Calculated properties

When the scandium zirconium gallium germanide ScZrGa2Ge2 (Amm2) is calculated with LDA (remark: doubtful: it includes the strain energy of another functional's geometry), the formation energy is -0.63 eV/atom.

We ran r2SCAN on HfZrTi3MoN6 (Cm) and found that its formation energy is -1.64 eV/atom.

We ran MACE-MPA-0 (machine-learned potential) on the zirconium hafnium titanium oxide ZrHf2TiO8 (C222) and found that its formation energy is -3.53 eV/atom.

We ran LDA on the vanadium nickel silicide V6Ni16Si7 (Fm-3m) (remark: doubtful: it includes the strain energy of another functional's geometry) and found that its formation energy is -0.51 eV/atom.

We ran PET-OMat-S (machine-learned potential) on FeCo4 intermetallic (C2/m) and found that its formation energy is 0.02 eV/atom.

We ran PBE on In2Ga4As5Sb (P3m1) (remark: doubtful: it includes the strain energy of another functional's geometry) and found that its formation energy is -0.23 eV/atom.

When the potassium thallium silver selenide KTlAg6Se4 (Cm) is calculated with PBE, the formation energy is -0.30 eV/atom.

When MoSi7C8 (R3m) is calculated with PET-OMAD-S (machine-learned potential), the formation energy is -0.13 eV/atom.

When the lanthanum yttrium tantalum oxide LaYTa2O8 (P2) is calculated with MS2 (remark: doubtful: it includes the strain energy of another functional's geometry), the formation energy is -3.40 eV/atom.

We ran PET-OMat-S+D3(BJ) (machine-learned potential) on a 2D sheet of tungsten molybdenum sulfide WMoS4 (Cm) (1 layer) and found that its formation energy is -0.89 eV/atom.

In experiments on Ba5Si3 (P4/ncc), the formation enthalpy is -339.2 kJ/mol (powder, Knudsen effusion vapour pressures). We ran revPBE on the barium silicide Ba5Si3 (P4/ncc) (remark: doubtful: it includes the strain energy of another functional's geometry) and found that its formation energy is -0.32 eV/atom.

When In2SeS (P3m1) is calculated with LDA, the formation energy is -0.54 eV/atom.

We ran PBEsol+D3 on a 2D sheet of BiSbSeTe2 (R3m) (1 layer) (remark: doubtful: it includes the strain energy of another functional's geometry) and found that its formation energy is -0.14 eV/atom.

We ran r2SCAN on the sodium molybdenum tungsten oxide Na4MoWO8 (F-43m) and found that its formation energy is -2.29 eV/atom.

When HfTiSi2 (Pmn21) is calculated with PBEsol, the formation energy is -0.87 eV/atom.

When the indium aluminum antimonide In2Al3Sb5 (Imm2) is calculated with r2SCAN, the formation energy is -0.24 eV/atom.

In the lab, ZnGeAs2 (I-42d) shows a formation enthalpy of -73.2 kJ/mol. When chalcopyrite ZnGeAs2 (I-42d) is calculated with PBE (remark: doubtful: it includes the strain energy of another functional's geometry), the formation energy is -0.12 eV/atom.

When Cu8O2SeS (F-43m) is calculated with MACE-MPA-0 (machine-learned potential), the formation energy is -0.22 eV/atom.

As measured, MoO2 (P42/mnm) has a formation enthalpy of -130 kcal/mol (tetragonal, TiO2 type, 298 K). When rutile-type MoO2 is calculated with PBEsol, the formation energy is -2.07 eV/atom.

We ran r2SCAN on Zr6FeTeS (P-6) and found that its formation energy is -0.65 eV/atom.

Measurements on MoC (phase not stated) find a formation enthalpy of -2 kcal/mol (298 K). We ran PET-OMat-S (machine-learned potential) on the molybdenum carbide MoC (F-43m) and found that its formation energy is 0.40 eV/atom.

When the cadmium aluminum gallium sulfide Cd2AlGa3S8 (C2) is calculated with r2SCAN, the formation energy is -0.93 eV/atom.

We ran PET-MAD-S 1.6 (machine-learned potential) on the cesium rubidium barium iodide CsRb3Ba4I12 (Pm) and found that its formation energy is -2.12 eV/atom.

We ran SevenNet-0 (machine-learned potential) on Ba2HfSi2O8 (P4bm) and found that its formation energy is -3.14 eV/atom.

We ran optB88-vdW on FeNi4 intermetallic (C2/m) (remark: doubtful: it includes the strain energy of another functional's geometry) and found that its formation energy is -0.03 eV/atom.

We ran PBE+D3 on the indium gallium oxide InGa3O6 (R3) (remark: doubtful: it includes the strain energy of another functional's geometry) and found that its formation energy is -1.88 eV/atom.

We ran PBE on the zinc cadmium oxide ZnCd3O4 (Pm-3m) and found that its formation energy is -1.02 eV/atom.

When a sheet of BiSbSe2Te is calculated with PBEsol (remark: doubtful: it includes the strain energy of another functional's geometry), the formation energy is -0.21 eV/atom.

We ran rVV10 on a sheet of ZrSSe (Cm) (1 layer) and found that its formation energy is -1.41 eV/atom.

Measurements on Bi2Se3 (R-3m) find a formation enthalpy of -139.95 kJ/mol. When α-Bi2Se3 is calculated with LDA, the formation energy is -0.42 eV/atom.

When the zirconium titanium nitride ZrTi2N3 (P2/m) is calculated with r2SCAN (remark: doubtful: it includes the strain energy of another functional's geometry), the formation energy is -1.91 eV/atom.

When Al2GaNb3N8 (Pm) is calculated with SevenNet-l3i5 (machine-learned potential), the formation energy is -0.83 eV/atom.